With r²SCAN, we obtain for MgNiO₂ (C2/m) a cell volume per atom of 9.1 A^3/atom.

With r2SCAN+rVV10, we obtain for CsCu₂F₅ (I4₁md) a cell volume per atom of 15.9 A^3/atom. Experiment gives CsCu2F5 (P21/c) a volume of 15.53 Å³/atom (293 K, diffraction).

With r²SCAN, we obtain for K₉(CN₂)₄(N₃) (P-1) a cell volume per atom of 19.2 A^3/atom.

Calculations on RbVCl₃ (P6₃/mmc) with r²SCAN yield a cell volume per atom of 25.8 A^3/atom. Experimentally, it has a volume of 25.77 Å³/atom (diffraction).

With GGA-PBE, we obtain for SrSc₂O₄ (Cmcm) a cell volume per atom of 12.8 A^3/atom.

With r²SCAN, we obtain for CsNbCl₆ (F-43m) a cell volume per atom of 34.7 A^3/atom.

With r²SCAN, we obtain for LiReO₄ (P6₃mc) a cell volume per atom of 25.0 A^3/atom. Experimentally, LiReO4 (P-1) has a volume of 14.47 Å³/atom (diffraction).

With r2SCAN+rVV10, we obtain for Gd2Y3P4 (R-3m) a cell volume per atom of 24.9 A^3/atom.

Calculations on YBiTeSe2 (R3m) with r2SCAN+rVV10 yield a cell volume per atom of 30.2 A^3/atom.

With r2SCAN+U, we obtain for Ba₄Mn₃O₉ (P-6m2) a cell volume per atom of 15.2 A^3/atom.

With r2SCAN+rVV10, we obtain for InReO₄F₂ (P1) a cell volume per atom of 13.1 A^3/atom.

Calculations on Ca₃Zn₇Si₅ (I4mm) with r²SCAN yield a cell volume per atom of 17.9 A^3/atom.

With r2SCAN+rVV10, we obtain for MnWCl7 (P1) a cell volume per atom of 24.6 A^3/atom.

With r²SCAN, we obtain for NbTe₂Br₆ (P-1) a cell volume per atom of 40.2 A^3/atom.

With r2SCAN+rVV10, we obtain for CsCuSe3 (C2/c) a cell volume per atom of 28.7 A^3/atom.

Calculations on Li₂MgCdBi₂ (P-4m2) with r2SCAN+rVV10 yield a cell volume per atom of 26.0 A^3/atom.

With GGA-PBE, we obtain for BaGeF₆ (R-3m) a cell volume per atom of 27.6 A^3/atom.

Calculations on Nb₆Ni₁₆Ge₇ (Fm-3m) with r²SCAN yield a cell volume per atom of 12.6 A^3/atom.

With GGA-PBE, we obtain for HgF2 (P4/nmm) a cell volume per atom of 14.6 A^3/atom. In experiments on HgF2 (Fm-3m), the volume is 14.17 Å³/atom (diffraction).

Calculations on MgNi₈ (I4/mmm) with r²SCAN yield a cell volume per atom of 11.1 A^3/atom.

With r2SCAN+U, we obtain for VICl2 (P-1) a cell volume per atom of 30.1 A^3/atom.

Calculations on CeRuSi (P4/nmm) with r²SCAN yield a cell volume per atom of 20.4 A^3/atom. When it is measured, the volume is 20.24 Å³/atom (diffraction).

With r²SCAN, we obtain for Th3Al4 (Immm) a cell volume per atom of 25.6 A^3/atom.

With GGA-PBE, we obtain for LiAgGeO₃ (P2₁) a cell volume per atom of 12.9 A^3/atom.

With r²SCAN, we obtain for Ta₄AlC₃ (P6₃/mmc) a cell volume per atom of 12.8 A^3/atom. When it is measured, the volume is 12.64 Å³/atom (293 K, diffraction).

With r2SCAN+rVV10, we obtain for BOF (P2₁2₁2₁) a cell volume per atom of 11.4 A^3/atom.

With r²SCAN, we obtain for TaFe₃ (P6₃/mmc) a cell volume per atom of 13.0 A^3/atom.

Calculations on GdScBe₂Si₂ (P-3m1) with r²SCAN yield a cell volume per atom of 16.5 A^3/atom.

Calculations on Ho5Tl3 (I4/mcm) with r²SCAN yield a cell volume per atom of 27.8 A^3/atom.

Calculations on double perovskite Cs₂NaYF₆ with r2SCAN+rVV10 yield a cell volume per atom of 17.9 A^3/atom.

With r²SCAN, we obtain for Ba₂RhNbO₆ (P-6m2) a cell volume per atom of 14.3 A^3/atom.

With r²SCAN, we obtain for RhIrO₄ (P2₁/c) a cell volume per atom of 10.5 A^3/atom.